Computed values

Task: estimate the PET-OMat-S (machine-learned potential) result for Li6S2Se in #139.
Answer: elastic stiffness constant C44 29.43 GPa, ν_VRH 0.192, longitudinal wave speed cL in a polycrystal 6.062 km s⁻¹, aggregate shear-wave velocity VS 3.742 km s⁻¹ and Debye temperature from elastic constants 485.1 K

Q: What does HSE06 give for SrCaF2 in R-3m?
A: The elastic stiffness constant C44 is 23.70 GPa and the ν_VRH is 0.288.

Q: What does MACE-MPA-0 (machine-learned potential) give for Al3B4N6As in #160?
A: The elastic stiffness constant C44 is 86.75 GPa and the ν_VRH is 0.317.

Task: estimate the HSE06 result for yttrium pyrosilicate in #96.
Answer: elastic stiffness constant C44 49.02 GPa, ν_VRH 0.300, longitudinal wave speed cL in a polycrystal 7.670 km s⁻¹, aggregate shear-wave velocity VS 4.102 km s⁻¹ and Debye temperature from elastic constants 593.5 K
When Y2Si2O7 (C2/m) is measured, the Poisson's ratio is 0.32.

Q: What does MACE-MPA-0 (machine-learned potential) give for WMoC in P-3m1?
A: The elastic stiffness constant C44 is 107.4 GPa, the ν_VRH is 0.320, the longitudinal wave speed cL in a polycrystal is 5.670 km s⁻¹, the aggregate shear-wave velocity VS is 2.916 km s⁻¹ and the Debye temperature from elastic constants is 418.6 K.

Task: estimate the LDA result for Sn2PtSe6 in #162 (remark: doubtful: it relaxed to a cell whose proportions differ from the given one's by over 8%).
Answer: elastic stiffness constant C44 12.23 GPa and ν_VRH 0.303

Task: estimate the SevenNet-l3i5 (machine-learned potential) result for YNi2CuGa4 in R-3m.
Answer: elastic stiffness constant C44 24.04 GPa, ν_VRH 0.407, longitudinal wave speed cL in a polycrystal 4.335 km s⁻¹, aggregate shear-wave velocity VS 1.720 km s⁻¹ and Debye temperature from elastic constants 232.5 K

Q: What does EAM (force field) give for TiAu2Cu in P4/mmm (remark: doubtful: it relaxed to a cell whose proportions differ from the given one's by over 8%)?
A: The elastic stiffness constant C44 is 59.69 GPa and the ν_VRH is 0.414.

Q: What does SevenNet-0 (machine-learned potential) give for Co2Ni2Cu3 in R-3m?
A: The elastic stiffness constant C44 is 37.51 GPa, the ν_VRH is 0.373, the longitudinal wave speed cL in a polycrystal is 5.350 km s⁻¹, the aggregate shear-wave velocity VS is 2.405 km s⁻¹ and the Debye temperature from elastic constants is 360.6 K.

Q: What does HSE06+D3 give for Sb4Te3SeBr4 in P3m1?
A: The elastic stiffness constant C44 is 6.61 GPa, the E_mix (ref. SbTeBr and SbSeBr, both P3m1) is 2.641 meV atom⁻¹ and the ν_VRH is 0.245.

Q: What does MACE-MPA-0 (machine-learned potential) give for Mg2SeTe in R-3m?
A: The elastic stiffness constant C44 is 30.82 GPa, the ν_VRH is 0.254, the longitudinal wave speed cL in a polycrystal is 4.566 km s⁻¹, the aggregate shear-wave velocity VS is 2.623 km s⁻¹ and the Debye temperature from elastic constants is 302.5 K.

Task: estimate the PET-OMat-S (machine-learned potential) result for Y5InSe4 in #87.
Answer: elastic stiffness constant C44 19.78 GPa, ν_VRH 0.282, longitudinal wave speed cL in a polycrystal 4.354 km s⁻¹, aggregate shear-wave velocity VS 2.401 km s⁻¹ and Debye temperature from elastic constants 271.0 K

Task: estimate the PET-OMAD-S (machine-learned potential) result for ZrTiSn in #129.
Answer: elastic stiffness constant C44 45.66 GPa and ν_VRH 0.365

Task: estimate the MACE-MPA-0 (machine-learned potential) result for IrGaO4 in I41md.
Answer: elastic stiffness constant C44 78.14 GPa and ν_VRH 0.335

Task: estimate the PBEsol result for RhTeS2 in #166.
Answer: elastic stiffness constant C44 0.21 GPa

Q: What does MACE-MPA-0 (machine-learned potential) give for YCo4Sn6 in I-42m?
A: The elastic stiffness constant C44 is 45.60 GPa, the ν_VRH is 0.300, the longitudinal wave speed cL in a polycrystal is 4.440 km s⁻¹, the aggregate shear-wave velocity VS is 2.373 km s⁻¹ and the Debye temperature from elastic constants is 295.5 K.

Q: What does PET-OMat-S (machine-learned potential) give for V3P in #82?
A: The elastic stiffness constant C44 is 90.06 GPa, the ν_VRH is 0.291, the longitudinal wave speed cL in a polycrystal is 7.228 km s⁻¹, the aggregate shear-wave velocity VS is 3.924 km s⁻¹ and the Debye temperature from elastic constants is 555.9 K.

Q: What does PET-OMat-S (machine-learned potential) give for AgFeI4 in #82 (remark: not the ground state)?
A: The elastic stiffness constant C44 is 4.66 GPa and the ν_VRH is 0.197.

Q: What does PET-OMAD-S (machine-learned potential) give for Hf3Ir3GaGe2 in #189?
A: The elastic stiffness constant C44 is 85.37 GPa, the ν_VRH is 0.308, the longitudinal wave speed cL in a polycrystal is 4.478 km s⁻¹, the aggregate shear-wave velocity VS is 2.358 km s⁻¹ and the Debye temperature from elastic constants is 310.9 K.

Q: What does PET-OMat-S (machine-learned potential) give for Ti3Ru2Au in P4/mmm?
A: The elastic stiffness constant C44 is 69.39 GPa, the ν_VRH is 0.328, the longitudinal wave speed cL in a polycrystal is 5.223 km s⁻¹, the aggregate shear-wave velocity VS is 2.643 km s⁻¹ and the Debye temperature from elastic constants is 353.3 K.

Q: What does PET-OMat-S (machine-learned potential) give for In6GaAs7 in #160?
A: The elastic stiffness constant C44 is 23.35 GPa, the ν_VRH is 0.270 and the empirically estimated Vickers hardness is 4.001 GPa.

Task: estimate the PET-MAD-S 1.6 (machine-learned potential) result for FrZnAs in #187.
Answer: elastic stiffness constant C44 11.00 GPa, ν_VRH 0.263, longitudinal wave speed cL in a polycrystal 3.143 km s⁻¹, aggregate shear-wave velocity VS 1.783 km s⁻¹ and Debye temperature from elastic constants 185.6 K

Task: estimate the MACE-MPA-0 (machine-learned potential) result for NbCrP in #189.
Answer: elastic stiffness constant C44 139.6 GPa, ν_VRH 0.321, longitudinal wave speed cL in a polycrystal 7.491 km s⁻¹, aggregate shear-wave velocity VS 3.850 km s⁻¹ and Debye temperature from elastic constants 542.1 K

Q: What does MACE-MPA-0+D3(BJ) (machine-learned potential) give for Cs2MgBr4 in #139?
A: The elastic stiffness constant C44 is 4.50 GPa, the maximum phonon frequency at Γ (simulation cell) is 204.4 cm^-1, the ν_VRH is 0.302, the longitudinal wave speed cL in a polycrystal is 2.709 km s⁻¹, the aggregate shear-wave velocity VS is 1.442 km s⁻¹ and the Debye temperature from elastic constants is 144.5 K.

Q: What does PBEsol give for SrCa2Pd2 in P4/mbm?
A: The elastic stiffness constant C44 is 24.67 GPa, the ν_VRH is 0.309, the longitudinal wave speed cL in a polycrystal is 3.697 km s⁻¹, the aggregate shear-wave velocity VS is 1.943 km s⁻¹ and the Debye temperature from elastic constants is 219.2 K.

Q: What does MACE-MPA-0 (machine-learned potential) give for NiCuAl4 in #164?
A: The elastic stiffness constant C44 is 40.47 GPa, the ν_VRH is 0.345, the longitudinal wave speed cL in a polycrystal is 5.651 km s⁻¹, the aggregate shear-wave velocity VS is 2.748 km s⁻¹ and the Debye temperature from elastic constants is 379.0 K.

Task: estimate the HSE06 result for Ba2MgS2I2 in #139.
Answer: elastic stiffness constant C44 13.63 GPa, ν_VRH 0.256, longitudinal wave speed cL in a polycrystal 3.533 km s⁻¹, aggregate shear-wave velocity VS 2.024 km s⁻¹ and Debye temperature from elastic constants 211.0 K

Task: estimate the PET-OMat-S (machine-learned potential) result for ordered Cd0.625Hg0.375Te in #81.
Answer: elastic stiffness constant C44 18.99 GPa and ν_VRH 0.325

Task: estimate the PET-OMat-S (machine-learned potential) result for ordered Mg0.5Zn0.25Cd0.25S0.75Se0.25 in #123.
Answer: elastic stiffness constant C44 38.89 GPa, maximum phonon frequency at Γ (simulation cell) 263.2 cm^-1, ν_VRH 0.272, longitudinal wave speed cL in a polycrystal 5.395 km s⁻¹, aggregate shear-wave velocity VS 3.021 km s⁻¹ and Debye temperature from elastic constants 373.3 K

Q: What does PET-MAD-S 1.6 (machine-learned potential) give for PdAgZn2 in #123?
A: The elastic stiffness constant C44 is 61.39 GPa, the ν_VRH is 0.394, the longitudinal wave speed cL in a polycrystal is 3.650 km s⁻¹, the aggregate shear-wave velocity VS is 1.526 km s⁻¹ and the Debye temperature from elastic constants is 209.3 K.

Task: estimate the PET-OMAD-S (machine-learned potential) result for NbPd8 in #139.
Answer: elastic stiffness constant C44 93.22 GPa, ν_VRH 0.342, longitudinal wave speed cL in a polycrystal 4.954 km s⁻¹, aggregate shear-wave velocity VS 2.428 km s⁻¹ and Debye temperature from elastic constants 331.4 K

Task: estimate the HSE06 result for Mg2SiO4 in P-3m1.
Answer: elastic stiffness constant C44 81.77 GPa, ν_VRH 0.260, longitudinal wave speed cL in a polycrystal 8.246 km s⁻¹, aggregate shear-wave velocity VS 4.694 km s⁻¹ and Debye temperature from elastic constants 710.6 K
Experimentally, Mg2SiO4 (Pnma) has a Poisson's ratio of 0.242 (296 K, quoted from Chung). Experimentally, Mg2SiO4 (forsterite, Pnma) has a Debye temperature of 766 K (from elastic constants, low-temperature limit). Experimentally, Mg2SiO4 (olivine, Pnma) has a longitudinal speed of sound of 8.581 km/s (single crystal, 298 K, Hill average of single-crystal constants, resonance). Experimentally, Mg2SiO4 (β) has a transverse speed of sound of 5.73 km/s (298 K, isotropic average from elastic moduli).